DFT results

SevenNet-l3i5 (machine-learned potential) run on Ta2TiCo9 in P-3m1 finished: c44 = 62.43 GPa, ν (Hill average) = 0.348, aggregate compressional wave velocity V_P = 5.306 km/s, speed of sound (shear waves, polycrystal) = 2.564 km/s, Debye temperature (elastic) = 374.8 K
optB88-vdW run on AgAuSc2 in Fm-3m finished: c44 = 46.43 GPa, ν (Hill average) = 0.343, aggregate compressional wave velocity V_P = 4.169 km/s, speed of sound (shear waves, polycrystal) = 2.036 km/s, Debye temperature (elastic) = 252.3 K
MACE-MPA-0+D3(BJ) (machine-learned potential) run on Mg2O5Zn3 in I-4m2 finished: c44 = 69.48 GPa
DFT (PBE) run on Pd in Fm-3m finished: c44 = 65.18 GPa, ν (Hill average) = 0.381, aggregate compressional wave velocity V_P = 4.469 km/s, speed of sound (shear waves, polycrystal) = 1.960 km/s, Debye temperature (elastic) = 265.0 K; vs expt.: C44 71.7 GPa (at room temperature, on a single crystal), Poisson's ratio 0.39 (fcc), longitudinal speed of sound 4540 m/s (fcc, 293 K), transverse speed of sound 1900 m/s (fcc), Debye temperature 275 K